We ran HSEsol on VMo2TaSe8 in P3m1 and found that its highest spin magnetic moment among all atomic sites is 1.276 Bohr magnetons.
We ran r²SCAN on KMnVF6 in P312 ((0001)-plane biaxial strain: -1%) and found that its highest spin magnetic moment among all atomic sites is 4.605 Bohr magnetons, its elastic strain energy is 1.103 meV atom⁻¹ and its average in-plane stress (tensile positive) is -0.893 GPa.
When MnPdSeS3 in Cm is calculated with rev-vdW-DF2, the highest spin magnetic moment among all atomic sites is 2.627 Bohr magnetons.
We ran MS1 on CaNi3SiGe3O12 in R-3 and found that its highest spin magnetic moment among all atomic sites is 0.000 Bohr magnetons.
When Li2CoCrO4 in C2/m (+1% uniaxial strain along [001]) is calculated with HSE06, the highest spin magnetic moment among all atomic sites is 2.820 Bohr magnetons.
We ran GGA-PBEsol on UIn in P4/mmm (remark: doubtful) and found that its highest spin magnetic moment among all atomic sites is 1.424 Bohr magnetons.
We ran MGGAC on RbCoGaF6 in P312 and found that its highest spin magnetic moment among all atomic sites is 2.792 Bohr magnetons.
In the lab, MgV2O4 (I41/amd) at ambient pressure shows an ordered moment of 0.7 μB (for V, neutron diffraction). We ran BLYP on MgV2O4 in I4_1/amd (pressure: 2.5 GPa) and found that its highest spin magnetic moment among all atomic sites is 1.550 Bohr magnetons.
When EuPo in Fm-3m is calculated with HSE06, the highest spin magnetic moment among all atomic sites is 6.736 Bohr magnetons.
We ran GGA-PBEsol on FePb2SeTe2 in C2/m and found that its highest spin magnetic moment among all atomic sites is 2.923 Bohr magnetons.
We ran revPBE0 on CuGe2O5 in P-1 (in the unit cell of CdGe2O5) and found that its highest spin magnetic moment among all atomic sites is 0.784 Bohr magnetons.
When NiTa2Cl12 in P-1 (-1.2% uniaxial strain along [100]) is calculated with HSE06, the highest spin magnetic moment among all atomic sites is 1.699 Bohr magnetons.